Comparing methods with experiment: lattice constant a

RbLuS2 (R-3m)
- calculated, DFT (r2SCAN): 3.979 Å
- calculated, DFT-PBE: 4.004 Å
- calculated, DFT-PBEsol: 3.936 Å
- measured: 3.973 Å (diffraction)
- measured: 3.991 Å (X-ray diffraction)

K2SiH6 (Fm-3m)
- calculated, hybrid DFT (HSE06): 7.81 Å
- measured: 7.843 Å (powder X-ray diffraction)

alpha-LiGaO2 (R-3m)
- calculated, DFT-PBE: 2.946 Å
- calculated, DFT (LDA): 2.877 Å
- calculated, DFT (r2SCAN): 2.913 Å
- measured: 2.911 Å (powder)

PdPb2 (I4/mcm)
- calculated, DFT-PBEsol: 6.877 Å
- calculated, DFT (LDA): 6.801 Å
- calculated, rVV10: 7.081 Å
- measured: 6.849 Å (CuAl2 type, X-ray diffraction)
- measured: 6.859 Å
- measured: 6.84 Å (CuAl2 type (C16))

ErNi2B2C (I4/mmm)
- calculated, DFT-PBEsol: 3.489 Å
- measured: 3.502 Å (295 K, neutron diffraction)
- measured: 3.5 Å (298 K)
- measured: 3.509 Å (298 K)

Hf2Ni2Sn (P42/mnm)
- calculated, DFT (r2SCAN): 7.016 Å
- calculated, DFT-PBE: 7.07 Å
- measured: 7.031 Å (X-ray diffraction)

beta-GaSe
- calculated, PBE+D3(BJ): 3.771 Å
- calculated, HSE06+D3: 3.761 Å
- calculated, r²SCAN+D3(BJ): 3.754 Å
- measured: 3.755 Å (hexagonal)
- measured: 3.75 Å (β)

gamma′-Fe3PtN
- calculated, DFT-PBEsol: 3.797 Å
- calculated, DFT (r2SCAN): 3.847 Å
- measured: 3.857 Å (cubic, 293 K)

Heusler MgNi2In (Fm-3m)
- calculated, DFT (r2SCAN): 6.118 Å
- calculated, DFT-PBEsol: 6.098 Å
- calculated, DFT-PBE: 6.191 Å
- measured: 6.167 Å (Cu2MnAl type)

VRu (P4/mmm)
- calculated, DFT (r2SCAN): 2.981 Å
- measured: 2.96 Å (tetragonal, about 50 at.% Ru, quenched from 1200 C)
- measured: 2.944 Å (polycrystal, X-ray diffraction)

K3B2Ta3O12 (P-62m)
- calculated, DFT (r2SCAN): 8.814 Å
- calculated, DFT-PBEsol: 8.806 Å
- measured: 8.782 Å (295 K)
- measured: 8.782 Å (diffraction)

EuZnSbF (P4/nmm)
- calculated, DFT-PBEsol: 4.235 Å
- measured: 4.285 Å (powder)

ErTlS2 (R-3m)
- calculated, DFT-PBEsol: 3.955 Å
- measured: 4.02 Å (alpha-NaFeO2 type)
- measured: 3.961 Å (diffraction)
- measured: 3.96 Å (diffraction)

spinel LiZnNbO4
- calculated, DFT-PBEsol: 6.063 Å
- measured: 6.079 Å (spinel-type, tetragonal, powder)
- measured: 6.082 Å (293 K, diffraction)

Cr3Si-type Nb3Pt
- calculated, DFT-PBEsol: 5.127 Å
- calculated, DFT-PBE: 5.183 Å
- calculated, DFT (r2SCAN): 5.169 Å
- measured: 5.155 Å
- measured: 5.154 Å (polycrystal, X-ray Debye-Scherrer)
- measured: 5.159 Å (W3O type (cP8), polycrystal, X-ray diffraction)

K3Cu2F7 (I4/mmm)
- calculated, DFT (r2SCAN): 4.031 Å
- measured: 4.156 Å (diffraction)